Calculations on Ca2CdSi (Fm-3m, No. 225) with PBEsol yield a volume of 24.0 A^3/atom. With PET-MAD-S 1.6 (machine-learned potential), we obtain for Al6AsPS4 (C2/m) a volume of 16.9 A^3/atom. Calculations on AlN (Fm-3m, No. 225) (uniaxially strained by +1.6% along [111], zero transverse strain) with r2SCAN yield a strain energy of 4.569 meV/atom and an axial stress under uniaxial loading (tensile positive) of 11.39 GPa. Calculations on Hf2V3Pt (R-3m) (-0.75% uniaxial strain along [0001]) with PBEsol yield a near-Fermi-level density of states (DOS, window half-width ≈ 0.2 eV) of 0.818 states/eV per atom, a strain energy of 0.738 meV/atom and an axial stress under uniaxial loading (tensile positive) of -1.779 GPa. Calculations on NbCo2Zn (Fm-3m, No. 225) (-1.2% (001) biaxial strain) with r2SCAN+SOC yield a near-Fermi-level density of states (DOS, window half-width ≈ 0.2 eV) of 0.469 states/eV per atom, a maximum local spin moment of 0.770 Bohr magnetons and a largest orbital moment magnitude on any atom of 0.013 Bohr magnetons. With r2SCAN, we obtain for Mo (Im-3m, No. 229) ([110] axis strained uniaxially by -0.5%) a density of 10.22 g/cm3, an average nearest-neighbour interatomic distance of 2.719 Å, a minimum first-shell distance around Mo of 2.719 Å, a distance from Mo to its farthest first-shell neighbor of 2.732 Å and a ⟨ε⊥⟩ of 0.152 %. Experiment gives unstrained Mo (cubic, Im-3m) a density of 10.2 g/cm³. With PBEsol, we obtain for In2Ga3As3Bi2 (R3m, No. 160) a volume of 28.4 A^3/atom. With r2SCAN, we obtain for TiSi5C6 (P3m1) a direction-averaged hole mass mh (harmonic mean) of 0.843 m_e. With PBEsol, we obtain for TiV (P2_1/m, No. 11) a mean distance d_avg of the 14 nearest atoms from the V site of 2.843 Å. With PBEsol, we obtain for Sn4PbGeSi2 (Cm) (+1.5% biaxial strain in the (001) plane) a near-Fermi-level density of states (DOS, window half-width ≈ 0.2 eV) of 0.144 states/eV per atom, a strain energy of 3.270 meV/atom and a mean in-plane normal stress in the tension-positive convention of 1.137 GPa. With PBEsol, we obtain for Ti2CrMn2Fe (C2/m) a near-Fermi-level density of states (DOS, window half-width ≈ 0.2 eV) of 1.092 states/eV per atom, a spin polarisation in the vicinity of the Fermi level of 5.33 %, a Hill shear modulus of 75.53 GPa, an aggregate Young's modulus Y (VRH) of 202.3 GPa, a maximum local spin moment of 1.070 Bohr magnetons and an isotropic Poisson ratio (VRH) of 0.339. Calculations on GeC (R-3m) (+3% biaxial strain in the (10-10) plane) with r2SCAN yield an εzz (z normal to the (10-10) plane) of -0.710 %. With PBEsol, we obtain for In2Ga2P2SbAs (P2, No. 3) an enthalpy of formation of -0.18 eV per atom. With PBEsol, we obtain for RbK3Se2 (P-4m2) an enthalpy of formation of -1.07 eV per atom. Calculations on Rb2AsCl5 (I4mm, No. 107) with r2SCAN yield a lowest zone-centre optic mode frequency (negative when imaginary) of 38.81 1/cm, an orientationally averaged electronic relative permittivity εr,∞ of 2.837, a zero-frequency electronic refractive index (directional average) of 1.684 and a linear birefringence (e-ray index minus o-ray index) of -0.158. With r2SCAN, we obtain for Lu2O2Se (P-3m1) a density of 9.448 g/cm3, an average nearest-neighbour interatomic distance of 2.366 Å, a lattice parameter along the a axis of 3.742 Å, a lattice parameter c of 6.680 Å and a mean distance d_avg of the 4 nearest atoms from the Lu site of 2.231 Å. When Lu2O2Se (P-3m1) is measured, a = 3.741 Å (single crystal, 100 K, single-crystal X-ray diffraction). Calculations on MnZnGa (P4/nmm) with HSE06 yield a magnetization M of 1.34 μ_B/atom. With SevenNet-0 (machine-learned potential), we obtain for Ba4MgSn (P4/mmm) a Hill shear modulus of 6.77 GPa, an aggregate Young's modulus Y (VRH) of 17.99 GPa, an elastic constant C11 of 28.65 GPa, an elastic constant C12 of 12.70 GPa, an elastic constant C13 of 11.84 GPa and an elastic constant C33 of 26.50 GPa. With HSE03, we obtain for MnFe7 (Fm-3m, No. 225) (at the lattice parameters of MnNi7) a magnetization M of 3.01 μ_B/atom. With PBEsol, we obtain for NdTeF (Cmme, No. 67) a lattice parameter along the a axis of 5.825 Å, a b-axis length of 5.840 Å, a lattice parameter c of 7.561 Å, a density of 7.511 g/cm3, an average nearest-neighbour interatomic distance of 2.747 Å and a minimum first-shell distance around Te of 3.194 Å. With HISS, we obtain for Sr3PBr3 (Pm-3m, No. 221) a calculated smallest direct gap of 2.583 eV, a direction-averaged hole mass mh (harmonic mean) of 0.459 m_e, a Hill shear modulus of 21.83 GPa, an aggregate Young's modulus Y (VRH) of 53.98 GPa, an elastic constant C11 of 81.91 GPa and an elastic constant C12 of 10.25 GPa. With r2SCAN, we obtain for SrLa (P-3m1) a calculated energy gap of 0.00 eV. Calculations on Zn3SeTeS (Cc, No. 9) with r2SCAN yield an isotropic aggregate VS of 2.415 km/s and a θD from elastic constants of 280.5 K. With LDA, we obtain for SnHgSe2 (R3m, No. 160) an electron effective mass m* of 0.37 m_e. Calculations on Ba2CuN2 (I4/mmm, No. 139) with PBEsol yield a volume of 20.6 A^3/atom. Calculations on Hg3ZnSe2Te2 (Amm2, No. 38) (at the lattice parameters of Cd3ZnSe2Te2) with r2SCAN (remark: without LO-TO splitting) yield a top zone-centre optical mode of 171 1/cm. With r2SCAN, we obtain for Ga4SiO4 (I-4) an electron effective mass m* of 0.21 m_e. Calculations on AgNCO (R-3, No. 148) (at a pressure of 4 GPa) with DD-r2SCANH+SOC yield a calculated energy gap of 5.37 eV. Calculations on Ca2CuO4 (I4/mmm, No. 139) with RPA@r2SCAN yield an enthalpy of formation of -1.97 eV per atom. With r2SCAN, we obtain for Cu3Au-type TiPt3 ([111] axis strained uniaxially by -2%) (remark: without LO-TO splitting) a top zone-centre optical mode of 184 1/cm. Calculations on Ag8SF6 (R-3, No. 148) (+1% (10-10) biaxial strain) with PBEsol yield a lowest zone-centre optic mode frequency (negative when imaginary) of 29.53 1/cm. Calculations on LaSc3O6 (R3, No. 146) with MACE-MPA-0 (machine-learned potential) yield an enthalpy of formation of -3.63 eV per atom.